formula  space group  case  theory  result  measured
triclinic Bi₄O₇  #2  -  HSE06+D3  calculated least direct gap 2.46 eV; calculated band gap with spin-orbit coupling 2.31 eV; density 9.53 g/cm³; energy above competing phases -10 meV/atom  band gap = 1.89 eV (optical gap quoted from earlier work)
orthorhombic TiSe₅  #63  (041) slab  r2SCAN+D4  surface energy 0.2 J/m²  -
orthorhombic lanthanum(III) selenite  #62  (011) slab  r2SCAN  surface energy 0.3 J/m²  -
beta-NiZn  #221  -  r2SCAN  volume 12 Å³ per atom  volume = 12.30 Å³/atom (diffraction)
ScRh3B  Pm-3m  (310) surface  r2SCAN  surface energy 2.3 J/m²  -
HfVGe  I4/mmm  (001) surface  r2SCAN  surface energy 2.0 J/m²  -
MgMnF5  P-1  -  HSE06  calculated band gap 3.7 eV  -
cubic perovskite strontium molybdenum trioxide  -  -  r2SCAN  formation energy -2.6 eV per atom  formation enthalpy = -306 kcal/mol (298 K)
trigonal Ti₂SnO₆  #162  (10-11) slab  r2SCAN+U+rVV10  surface energy 1.2 J/m²  -
cubic In₂₇BiP₂₆  #216  -  r2SCAN  electronic permittivity by r2SCAN 10.03  -
orthorhombic tungsten hemiboride  #63  -  r2SCAN  shear modulus 197 GPa; Young's modulus 496 GPa  -
monoclinic Na₃BiZn₂O₆  #12  -  r2SCAN  volume 12 Å³ per atom  -